Simulation summary

r²SCAN predicts that NaLaSiO4 (Pnma, no. 62) has a V/N of 13 Å^3/atom. r2SCAN+rVV10 gives the (20-1) surface of Cu2ZnSiTe2S2 (C2) (remark: perhaps lowered by a distortion) a surface energy per unit area of 0.6 J m-2. HSE06 gives LuZnGaO4 (R3m, no. 160) a HSE06 BTE lattice thermal conductivity κL in the best-conducting direction at room temperature of 11.68 W/(m·K). r²SCAN gives AgCd2AlO4 (I-42m, no. 121) a density of 6.13 g/cc and an energy above the convex hull of competing phases of 93 meV atom⁻¹. r²SCAN predicts that Mo5B6 (Cmmm, no. 65) has an enthalpy of formation of -0.5 eV/atom. GGA-PBEsol predicts that a (10-11)-oriented Ni3InGa2 surface (P6/mmm, no. 191) (non-spin-polarized) has a work function of 4.4 eV. phonons at Γ and the response to a field (r2SCAN+rVV10) gives InSiTe3 (R-3, no. 148) (temperature: 600, bands: hse06, carriers: electrons, doping: 19) a static relative permittivity supplied to AMSET of 16.9 and an effective polar optical phonon energy of 17 meV. r²SCAN gives a (001)-oriented cobalt(II) thiocyanate surface (C2/m, no. 12) a surface energy per unit area of 0.0 J m-2. r2SCAN+rVV10 predicts that In2BiAs (I-42d) has a cutoff MFP giving half of the total lattice thermal conductivity at room temperature by the BTE with the r2SCAN meta-GGA of 193.0 nm and a four-phonon contribution to the total scattering rate of heat-carrying phonons at room temperature (BTE, r2SCAN) of 24.0 %. DD-r2SCANH with spin-orbit coupling gives Ag2GeS3 (Cmc21, no. 36) a computed electronic band gap of 1.8 eV. As measured, it has an optical gap of 2.04 eV (extrapolated as for an indirect gap, at an unstated temperature, by diffuse reflectance, on a polycrystalline sample). r²SCAN gives AgZn2GaSe4 (I-42m, no. 121) an enthalpy of formation of -0.7 eV/atom. HSE06 predicts that CuMnVO4 (Cmcm, no. 63) has a computed minimum direct energy gap of 2.80 eV, a density of 4.74 g/cc and an energy above the convex hull of competing phases of 27 meV atom⁻¹. r2SCAN+rVV10 predicts that YAgTe2 (P-421m, no. 113) (remark: without LO-TO splitting) has a highest-frequency Γ mode without LO–TO splitting of 165 cm^-1. r2SCAN+U gives chromium orthoniobate (C2/m, no. 12) a maximum on-site magnetic moment of 2.40 μ_B, a magnetization of 0.00 T and a magnetic energy difference ΔE = E_other − EFM (lowest-energy other order) of -2 meV per magnetic atom. HSE06 with spin-orbit coupling gives pyrite-type magnesium ditelluride an E_inv (HSE06, negative for inverted bands) of 1.76 eV, a SOC-included electronic gap at the HSE06 level of 1.76 eV and a HSE06 topological band gap of 0.00 eV. r²SCAN predicts that Zn(SCN)2 (C2/m, no. 12) has a density of 2.43 g/cc, an energy above the convex hull of competing phases of 320 meV atom⁻¹ and a cohesive energy of 4.56 eV/atom. Boltzmann equation in r2SCAN+U, with Ni's mass set to 117.4 predicts that nickel sulphate (Cmcm, no. 63) (temperature: 300, mass of: Ni, mass: 117.4) (remark: without scattering by spins) has a b-axis κL at room temperature (r2SCAN+U, phonon BTE, one element's mass altered) of 7.85 W/(m·K) and a lattice thermal conductivity along the c axis at room temperature (BTE, r2SCAN+U, one element's mass altered) of 7.34 W/(m·K). Boltzmann equation in r2SCAN+rVV10 predicts that Sc2TeS2 (Immm) has a coherence fraction κC/(κP + κC) at room temperature in vdW-corrected r2SCAN of 2.34 %, a ratio of κL in the most conductive direction to that in the least conductive at room temperature (Boltzmann transport, r²SCAN) of 1.72, a worst-direction phonon thermal conductivity kph at room temperature (Boltzmann transport, r2SCAN) of 4.66 W/(m·K), a mean phonon Γ/ω (r2SCAN+vdW, 300 K) of 3.3 % and a lattice thermal conductivity (κxx + κyy + κzz)/3 at room temperature (r2SCAN, BTE) of 6.68 W/(m·K). r²SCAN gives Ni4AlGe3 (Cm) a bulk modulus B0 of 155 GPa. r²SCAN predicts that holmium oxysulfate (C2/c, no. 15) has a V/N of 12 Å^3/atom. r²SCAN predicts that LiHfSe2 (P-3m1) has a shear modulus G of 40 GPa and an E-modulus of 97 GPa. r²SCAN predicts that Hf3ZrC4 (Pm-3m) has a V/N of 13 Å^3/atom. HSE06, with r2SCAN's spin-orbit correction predicts that Cu2ZnSiSe2S2 (C2, no. 5) (wavelength: 470, thickness: 400, diameter: 20, bias: 0.8, gap: HSE06, bands: semilocal) has a computed photodiode Eg of 2.41 eV. r²SCAN predicts that Zr6ZnSn (Pm-3, no. 200) has a density of 7.03 g/cc, an energy above the convex hull of competing phases of 44 meV atom⁻¹, a cohesive energy of 5.11 eV/atom and a total DOS at the Fermi energy of 1.02 per eV per atom.